According to PBEsol, monoclinic ZrPdNi₂Si₄ (No. 6) ((001) in-plane biaxial strain of +4.5%, no out-of-plane cell relaxation) has a density of states within about 0.4 eV of the Fermi energy of 0.464 states/eV per atom, a strain energy per atom of 54.82 meV per atom and a mean in-plane stress σ∥ (positive = tensile) of 12.47 GPa.
At the PBEsol level, trigonal HfZrRuN₃ (No. 164) shows a density of states within about 0.4 eV of the Fermi energy of 0.223 states/eV per atom.
According to PW91, monoclinic NbAsP (No. 8) (uniaxial strain ∥ [010]: -2.25%, transverse dimensions constant) has a density of states within about 0.4 eV of the Fermi energy of 0.152 states/eV per atom.
At the PBE level, tetragonal Pb₃V₂O₇ (No. 139) shows a density of states within about 0.4 eV of the Fermi energy of 0.356 states/eV per atom.
According to PBE, hexagonal Ta₅C₆ (No. 193) (in the Ta₅N₆ lattice) (remark: doubtful: the average over energy may be far from the value at the Fermi level itself, and can even change the other way) has a density of states within about 0.4 eV of the Fermi energy of 0.350 states/eV per atom.
At the LDA level, Fe3Co4Ni5 (Pmmm) shows a density of states within about 0.4 eV of the Fermi energy of 0.970 states/eV per atom, a spin polarization near EF of -47.49 % and a largest on-site spin moment of 2.669 μ_B.
At the LAK level, Mn3SnN (R-3m) (+0.5% biaxial strain in the (0001) plane) shows a density of states within about 0.4 eV of the Fermi energy of 0.373 states/eV per atom and a largest on-site spin moment of 3.438 μ_B. When unstrained Mn3SnN (Pm-3m) is measured, the ordered moment is 2.5 μB (powder, for Mn, 250 K, neutron diffraction).
At the PBE level, L12 NiPt₃ (No. 221) ((110) in-plane biaxial strain of -3.6%, no out-of-plane cell relaxation) shows a density of states within about 0.4 eV of the Fermi energy of 1.354 states/eV per atom and a largest on-site spin moment of 0.793 μ_B.
At the r2SCAN level, rhombohedral WNb₂Mo₃Co₇ (No. 160) ((112̄0) in-plane biaxial strain of +1.5%, no out-of-plane cell relaxation) shows a density of states within about 0.4 eV of the Fermi energy of 1.023 states/eV per atom, a spin polarization near EF of -25.89 % and a largest on-site spin moment of 1.936 μ_B.
According to PBEsol, Ta2NbMoCo8 (P3m1) has a density of states within about 0.4 eV of the Fermi energy of 1.502 states/eV per atom, a spin polarization near EF of -10.50 % and a largest on-site spin moment of 1.028 μ_B.
At the optB88-vdW level, TaNb5As6 (P-6m2) shows a density of states within about 0.4 eV of the Fermi energy of 0.325 states/eV per atom.
At the PBEsol level, TiPtSi2 (Pmmm) shows a density of states within about 0.4 eV of the Fermi energy of 0.560 states/eV per atom.
At the PBE level, tetragonal Ba₂LaCu₂TaO₈ (No. 123) (remark: doubtful) shows a density of states within about 0.4 eV of the Fermi energy of 0.165 states/eV per atom.
According to r2SCAN, orthorhombic Ti₃Mo₅N₈ (No. 25) (uniaxial [001] strain of +3%) has a density of states within about 0.4 eV of the Fermi energy of 0.323 states/eV per atom, a strain energy per atom of 12.93 meV per atom and a uniaxial stress (tension positive) of 13.91 GPa.
At the PBE level, trigonal ReMoWO₉ (No. 156) shows a density of states within about 0.4 eV of the Fermi energy of 0.142 states/eV per atom.
At the PBE level, tetragonal iron (Fe) (No. 139) (biaxially strained by -3.6% in the (110) plane) shows a density of states within about 0.4 eV of the Fermi energy of 1.334 states/eV per atom, a highest phonon frequency at q = 0 for the cell used in the calculation of 281.2 cm^-1, a largest on-site spin moment of 1.373 μ_B, a strain energy per atom of 22.16 meV per atom and a mean in-plane stress σ∥ (positive = tensile) of -10.32 GPa. Experimentally, unstrained Fe (fcc, Fm-3m) has an ordered moment of 0.7 μB (for Fe, metastable fcc phase).